crystal & symmetry & case & functional & remark & result & expt. \\
\hline
ordered Si$_{0.5}$Ge$_{0.5}$ & P-3m1 & biaxial ε$_{∥}$ = +2.4%, (0001) plane & PBEsol & - & strain component in the direction normal to (0001) -0.780 % & - \\
ordered Ga$_{0.5}$Al$_{0.5}$As$_{0.5}$Sb$_{0.5}$ & P3m1 & biaxial ε$_{∥}$ = -1%, (0001) plane & PBE & - & lattice parameter along the a axis 4.190 Å; lattice parameter c 6.994 Å; mass density 4.581 g/cm^3; nearest-neighbor distance averaged over all atoms 2.540 Å; minimum first-shell distance around Sb 2.625 Å; d$_{max}$ from Sb to its first coordination shell 2.687 Å & - \\
Sb & Im-3m & - & PBE+D3(BJ) & - & mass density 7.859 g/cm^3; nearest-neighbor distance averaged over all atoms 3.221 Å; lattice parameter along the a axis 3.719 Å; shortest distance between antimony and a neighbouring atom 3.221 Å & Sb (R-3m): density 6691 kg/m³ (293 K) \\
InCu7O4 & P2/m & - & r2SCAN & - & electron band mass 0.21 mₑ & - \\
LuKTe$_{2}$ & I4/mcm & - & PBEsol & - & heat of formation -1.10 eV per atom & - \\
SrFePt & Imma & -2.4% uniaxial strain along [100] & PBEsol & - & DOS within ~0.2 eV of E$_{F}$ 0.733 states/eV per atom; spin polarization near E$_{F}$ -44.04 %; maximum local spin moment 2.605 μB; E$_{strain}$ 3.558 meV/atom; longitudinal stress in uniaxial tension (+) or compression (−) -2.742 GPa & - \\
BaSrAs & I4/mmm & - & PBE & - & DOS within ~0.2 eV of E$_{F}$ 0.445 states/eV per atom & - \\
Ta & Im-3m & - & SCAN & - & DOS within ~0.2 eV of E$_{F}$ 1.280 states/eV per atom; avg. Fermi velocity v$_{F}$ 6.338 10⁵ m/s & - \\
ordered In$_{0.25}$Ga$_{0.75}$Te$_{0.25}$Se$_{0.75}$ & P3m1 & - & PET-OMAD-S+D3(BJ) (machine-learned potential) & - & volume per atom 25.3 Å3/atom & - \\
ordered MoSe$_{1.5}$Te$_{0.5}$ & P3m1 & biaxial ε$_{∥}$ = +1.2%, (0001) plane & LDA & doubtful: the gap is so narrow that the bands may be inverted & electron band mass 0.74 mₑ & - \\
PbSrTi$_{2}$O$_{6}$ & P4mm & - & PBE+U & doubtful & hole effective mass m$_{h}$* harmonically averaged over directions 1.543 mₑ & - \\
TaCr$_{5}$N$_{6}$ & P-6m2 & (0001) in-plane biaxial strain of +3%, no out-of-plane cell relaxation & PBE & - & calculated E$_{gap}$ 0.00 eV & - \\
In$_{5}$GaSe$_{5}$S & P3m1 & -1.5% [1-100] uniaxial strain & PBE+D3(BJ) & - & hole effective mass m$_{h}$* harmonically averaged over directions 0.127 mₑ; E$_{strain}$ 1.125 meV/atom; longitudinal stress in uniaxial tension (+) or compression (−) -0.854 GPa & - \\
AuAlSe2 & - & sheet & MACE-MPA-0 (machine-learned potential) & doubtful: it relaxed to a cell whose proportions differ from the given one's by over 8% & lowest zone-centre optic mode frequency (negative when imaginary) 57.47 cm-1 & - \\
CsRbPtCl6 & F-43m & - & PBE & - & volume per atom 31.3 Å3/atom & - \\
Sc4Al3N7 & R-3m & -1.5% biaxial strain in the (0001) plane & r2SCAN & - & calculated E$_{gap}$ 0.89 eV & - \\
RuFe & Cmmm & - & LDA & - & DOS within ~0.2 eV of E$_{F}$ 1.416 states/eV per atom; avg. Fermi velocity v$_{F}$ 3.499 10⁵ m/s; spin polarization near E$_{F}$ -3.75 %; maximum local spin moment 2.505 μB & - \\
ordered Ge$_{0.75}$Si$_{0.25}$ & C2/m & +1% [001] uniaxial strain & r2SCAN & without LO-TO splitting & ω$_{max}$(Γ) 466 cm-1 & - \\
HfO$_{2}$ & P4$_{2}$/nmc & +1% [001] uniaxial strain & GW (G0W0 from PBE) & - & calculated smallest direct gap 6.259 eV & unstrained HfO2 (monoclinic, P21/c): smallest direct gap 5.61 eV (powder, 300 K, diffuse reflectance) \\
AgAlOSe & Pmm2 & under 2 GPa & PBE+D3(BJ) & - & lattice parameter along the a axis 2.901 Å; b-axis length 4.665 Å; lattice parameter c 6.086 Å; mass density 4.633 g/cm^3; nearest-neighbor distance averaged over all atoms 2.171 Å; minimum first-shell distance around Ag 2.613 Å & - \\
cubic SrZrO$_{3}$ & Pm-3m & - & LDA & - & calculated E$_{gap}$ 3.29 eV & - \\
Si2CGe & P3m1 & - & PW91 & doubtful: it includes the strain energy of another functional's geometry & heat of formation 0.36 eV per atom & - \\
Cd$_{2}$InPO$_{2}$ & I4/mmm & - & PBEsol & - & heat of formation -0.51 eV per atom & - \\
ordered MoReS$_{0.5}$Se$_{3.5}$ & P3m1 & under 2 GPa & r²SCAN+D3(BJ) & - & (V − V$_{0}$)/V$_{0}$ -3.987 % & - \\
SrRh2 & Fd-3m & - & r2SCAN & - & lowest zone-centre optic mode frequency (negative when imaginary) 78.43 cm-1 & - \\
ordered Ge$_{0.75}$Si$_{0.25}$O$_{2}$ & P2/m & - & PW91 & - & electron band mass 0.26 mₑ & - \\
GeSe & - & sheet, +1.6% biaxial strain in its plane & MS2 & - & E$_{strain}$ 3.147 meV/atom; mean in-plane stress (σ$_{xx}$ + σ$_{yy}$)/2 (negative in compression) 0.814 N/m & - \\
ordered In$_{0.4}$Ga$_{0.4}$Al$_{0.2}$P & R3m & under 1.5 GPa & SCAN & - & electron band mass 0.13 mₑ & - \\
TaNbSe$_{3}$ & P2$_{1}$/m & - & PBE & - & volume per atom 20.5 Å3/atom & - \\
ordered GaSe$_{0.875}$S$_{0.125}$ & Cm & - & PBE+D3(BJ) & - & heat of formation -0.58 eV per atom & - \\
GeSiO4 & I41md & +0.5% biaxial strain in the (001) plane & CHGNet 0.3.0 (machine-learned potential) & - & volume per atom 8.9 Å3/atom & - \\
ordered Ga$_{0.2}$Al$_{0.8}$As & R3m & - & PBEsol & - & electron band mass 0.09 mₑ & - \\